DFT results

Crystal & Symmetry & Case & Method & Remark & Result & measured \\
\hline
MgBe$_{2}$Zn$_{3}$Se$_{6}$ & P31m, No. 157 & - & LDA & - & hole effective mass (harmonic mean over directions) 0.362 m_0 & - \\
ordered Hf$_{0.5}$Ti$_{0.5}$N & P4/mmm, No. 123 & - & LAK & - & average volume per atom 11 Å³/atom & - \\
WMoN2 & P-3m1 & at 8 GPa & PBE & - & a-axis lattice constant 2.832 angstrom; c 5.718 angstrom; density 12.87 g/cc; mean distance to the closest neighbouring atom 2.169 angstrom; shortest Mo nearest-neighbour distance 2.177 angstrom; distance from Mo to its farthest first-shell neighbor 2.177 angstrom & - \\
Co3Ni3Cu2 & Pmm2 & -1% biaxial strain in the (100) plane & PBEsol & - & distance from Cu to its farthest first-shell neighbor 2.507 angstrom; perpendicular strain ε$_{⊥}$ along the (100) normal 0.754 % & - \\
2H-SiC & P63mc & started as wurtzite & MACE-MPA-0 (machine-learned potential) & - & average volume per atom 11 Å³/atom & volume 10.34 Å³/atom (diffraction) \\
ZnSiO3 & C2/m & +3% uniaxial strain along [010], other dimensions held & rigid-ion Morse (force field) & doubtful: it relaxed to a cell whose proportions differ from the given one's by over 8% & energy difference ΔE with respect to the unstrained lattice 7.634 meV per atom; axial stress under uniaxial loading (tensile positive) 7.361 GPa & - \\
fluorite-type platinum dialuminide & - & under biaxial strain of +2% in the (001) plane & PBEsol & - & average volume per atom 17 Å³/atom & unstrained PtAl2 (Fm-3m): volume 17.20 Å³/atom (diffraction) \\
Pb$_{4}$Cd$_{4}$S$_{7}$Se & Cm, No. 8 & - & LDA & - & average volume per atom 27 Å³/atom & - \\
SnSi$_{2}$O$_{6}$ & C222, No. 21 & at 10 gigapascals & PBE & - & distance from Sn to its farthest first-shell neighbor 1.935 angstrom; ΔV/V -15.93 % & - \\
InAlPSb & P3m1, No. 156 & under biaxial strain of +1.5% in the (11-20) plane & PET-OMAD-S (machine-learned potential) & - & energy difference ΔE with respect to the unstrained lattice 3.955 meV per atom; mean in-plane normal stress in the tension-positive convention 1.581 GPa & - \\
B2 AuZn & - & - & PBEsol & - & N(E) within ~0.2 eV of E$_{F}$ 0.238 states/eV per atom; Fermi-surface average of v$_{F}$ 14.79 10⁵ m/s; polycrystalline shear modulus in the Voigt-Reuss-Hill approximation 20.75 GPa; Hill Young's modulus E$_{H}$ 59.44 GPa; elastic modulus C$_{11}$ 150.0 GPa; elastic modulus C$_{12}$ 145.5 GPa & C11 147.4 GPa (single crystal, experiment), C12 133.9 GPa (single crystal, experiment) \\
LiZn$_{3}$B & P6/mmm, No. 191 & - & MACE-MPA-0 (machine-learned potential) & - & elastic modulus C$_{11}$ 11.06 GPa; elastic modulus C$_{12}$ 62.72 GPa; elastic modulus C$_{13}$ 34.87 GPa; elastic modulus C$_{33}$ 120.4 GPa; elastic modulus C$_{44}$ 5.37 GPa & - \\
Zn$_{3}$InAlO$_{6}$ & R3m, No. 160 & - & MACE-MPA-0+D3(BJ) (machine-learned potential) & - & E$_{form}$ -1.8 eV per atom & - \\
S & C2/m & - & HSEsol & - & calculated energy gap 0.0 eV & S (Fddd): band gap 2.5 eV \\
LiGe$_{2}$N$_{3}$ & Cmc2$_{1}$, No. 36 & - & HSEsol & - & calculated E$_{g}$^dir 4.304 eV & band gap 3.9 eV (powder, diffuse reflectance) \\
CrAl$_{2}$ & P6/mmm, No. 191 & - & SCAN & - & N(E) within ~0.2 eV of E$_{F}$ 0.604 states/eV per atom; Fermi-surface average of v$_{F}$ 2.546 10⁵ m/s & - \\
simple cubic Ge & Pm-3m & - & r2SCAN & - & incompressibility 79 GPa & Ge (phase not stated): bulk modulus 75.4 GPa (273 K, cubic, from single-crystal elastic constants) \\
ordered In$_{0.75}$Ga$_{0.25}$Se & P3m1, No. 156 & +1% [1-100] uniaxial strain & MACE-MPA-0+D3(BJ) (machine-learned potential) & - & energy difference ΔE with respect to the unstrained lattice 0.539 meV per atom; axial stress under uniaxial loading (tensile positive) 0.595 GPa & - \\
Mo4SSe7 & Cm & +1.6% biaxial strain in the (100) plane & GFN1-xTB (tight binding) & - & hole effective mass (harmonic mean over directions) 1.231 m_0; energy difference ΔE with respect to the unstrained lattice 4.937 meV per atom; mean in-plane normal stress in the tension-positive convention 2.403 GPa & - \\
NiIn4 & I4/mmm & - & r2SCAN & - & density 7.957 g/cc; mean distance to the closest neighbouring atom 2.884 angstrom; a-axis lattice constant 3.134 angstrom; c 22.01 angstrom; average distance from the Ni site to its 12 nearest neighbors 2.856 angstrom & - \\
NbMo$_{3}$ & Cmmm, No. 65 & - & SevenNet-l3i5 (machine-learned potential) & - & average volume per atom 16 Å³/atom & - \\
ordered Hf$_{0.4}$Ti$_{0.6}$N & Immm, No. 71 & under biaxial strain of -1.6% in the (001) plane & CHGNet 0.3.0 (machine-learned potential) & - & energy difference ΔE with respect to the unstrained lattice 3.934 meV per atom; mean in-plane normal stress in the tension-positive convention -3.880 GPa & - \\
Sr$_{2}$ZrNbO$_{6}$ & P4/mmm, No. 123 & - & SevenNet-0 (machine-learned potential) & without LO-TO splitting & highest phonon wavenumber at q = 0 (without LO–TO splitting) 670 cm^-1 & - \\
Ti3SnS8 & - & sheet & r2SCAN & - & ionization potential (IP) 6.5 eV & - \\
ZrVSe$_{4}$ & Pc, No. 7 & under biaxial strain of -3.6% in the (001) plane & RPBE & - & N(E) within ~0.4 eV of E$_{F}$ 0.341 states/eV per atom; spin polarisation of the electronic states near the Fermi level 66.04 %; maximum atom-resolved spin moment 1.288 Bohr magnetons & - \\
InGaO3 & R32 & -2.25% biaxial strain in the (10-10) plane & HSE06@PBE & - & calculated E$_{g}$^dir 3.183 eV & unstrained InGaO3 (β-Ga2O3 type, C2/m): band gap 3.3 eV (approximate) \\
WC-type molybdenum mononitride & - & - & PBE+D3(BJ) & - & density 9.149 g/cc; mean distance to the closest neighbouring atom 2.173 angstrom; a-axis lattice constant 2.849 angstrom; c 2.838 angstrom; shortest Mo–X distance (X any atom) 2.173 angstrom & a = 2.86, c = 2.804 Å (WC type); MoN (hexagonal): density 9.18 g/cm³ (theoretical (full) density) \\
ordered Sn$_{0.5}$Ge$_{0.25}$Si$_{0.25}$ & P3m1, No. 156 & +2% [0001] uniaxial strain & LDA & doubtful & energy difference ΔE with respect to the unstrained lattice 3.472 meV per atom & - \\
β-Ge3N4 & P63/m & started as P63 & LDA & - & average volume per atom 12 Å³/atom & - \\
ordered HfS$_{1.2}$Se$_{0.8}$ & P-3m1, No. 164 & P-3m1-ordered, unlike-pair fraction 40% & optB88-vdW & doubtful: it includes the strain energy of another functional's geometry & energy relative to the ordered P3m1 structure -2.160 meV per atom & - \\
ZrSn$_{3}$S$_{8}$ & - & 2D sheet, under an in-plane biaxial strain of -1.2% & PBEsol & - & effective mass of electrons 0.33 m_0 & - \\
YAlS$_{3}$ & Pm-3m, No. 221 & at 2.5 gigapascals & PW91 & - & average volume per atom 19 Å³/atom & - \\